DFT results

Compound	Symmetry	Case	Theory	V/N [Å3/atom]	expt.
tetragonal RuSi₄V	P4/mmm, #123	-	SevenNet-0 (machine-learned potential)	14.8	-
YInAlN3	P4mm	-	PBEsol	12.1	-
tetragonal LaNaO₆Zr₂	I4̄2m, #121	-	PBE	13.8	-
trigonal Pt₂Se₃Te	P3̄m1, #164	biaxially strained by +1% in the (0001) plane	PBE+D3(BJ)	20.9	-
tetragonal CuLiN₂Pb	P4̄m2, #115	under 12 GPa	LDA	11.5	-
monoclinic HfO₈TiZr₂	Pm, #6	-	MACE-MPA-0 (machine-learned potential)	11.7	-
AlCu	P-1	+2% uniaxial strain along [001]	r2SCAN	13.8	unstrained AlCu (C2/m): volume = 14.03 Å³/atom (diffraction)
orthorhombic Ge₃Ni₂Pt₄	Amm2, #38	-1% [001] uniaxial strain	PET-OMat-S (machine-learned potential)	14.9	-
trigonal Ga₂N₃Y	P3̄m1, #164	-	PBE	11.4	-
tetragonal NiPtRu₃Si₅	P4mm, #99	-	PBE	12.8	-
trigonal HgSTeZn	P3m1, #156	biaxially strained by +1.5% in the (0001) plane	revPBE	30.1	-
tetragonal Ga₆LiPd	P4/mmm, #123	-	PBE	18.9	-
rhombohedral Cs₃F₁₂In₂Li₂Rb	R3m, #160	-	r2SCAN	16.5	-
tetragonal MoO₆Re	P4/mmm, #123	biaxially strained by +1.6% in the (001) plane	PBEsol	13.9	-
PbSi4C5	R3m	-1% uniaxial strain along [0001]	PET-OMat-S (machine-learned potential)	11.8	-
monoclinic CN₃NbW₃	Cm, #8	biaxially strained by -1.5% in the (001) plane	PBE	10.3	-
tetragonal Cl₄PtRb₂	P4/mmm, #123	-	MACE-MPA-0+D3(BJ) (machine-learned potential)	31.9	-
monoclinic Ag₅Ba₂LaS₆	C2/m, #12	biaxially strained by +1.2% in the (001) plane	CHGNet 0.3.0 (machine-learned potential)	24.9	unstrained Ag5Ba2LaS6 (C2/m): volume = 23.47 Å³/atom (diffraction)
trigonal Co₂NiSn₂	P3m1, #156	-	LDA	14.6	-
WC-type NbN	P-6m2	-0.8% biaxial strain in the (0001) plane	MACE-MPA-0 (machine-learned potential)	10.8	unstrained NbN (P-6m2): volume = 10.44 Å³/atom (diffraction)
cubic AlTa₄Te₈	F4̄3m, #216	-	PBE	27.1	-
orthorhombic AsNbPTa	Pmm2, #25	biaxially strained by -0.75% in the (001) plane	PBE	16.7	-
orthorhombic Ge₄SiSn₃	Amm2, #38	-0.8% [001] uniaxial strain	PET-OMAD-S (machine-learned potential)	26.6	-
Hf3Nb2C5	R-3m	at 2.5 GPa	PBEsol	11.6	-
monoclinic CuFeOS	Pm, #6	-	PBEsol	12.8	CuFeOS (P4/nmm): volume = 15.78 Å³/atom (296 K, diffraction)
orthorhombic F₄FeMg	Cmmm, #65	-2.25% [001] uniaxial strain	PBE+U	11.9	-
rhombohedral O₃Sc₂	R3̄c, #167	-	rigid-ion Morse (force field)	11.7	O3Sc2 (Ia-3): volume = 11.80 Å³/atom (diffraction)
orthorhombic Ga₃InP₃Sb	Pmm2, #25	-2.4% [100] uniaxial strain	PBE	23.8	-
In4SbAs3	P-43m	+2% biaxial strain in the (001) plane	GFN1-xTB (tight binding)	29.9	-
KScO2	R-3m	-1.6% biaxial strain in the (0001) plane	PBE	13.7	-
hexagonal MoS₄W	P6̄m2, #187	biaxially strained by +1% in the (0001) plane	GFN1-xTB (tight binding)	17.6	-
monoclinic Cu₃Ni₂	C2/m, #12	biaxially strained by +1.2% in the (001) plane	PBE	11.6	-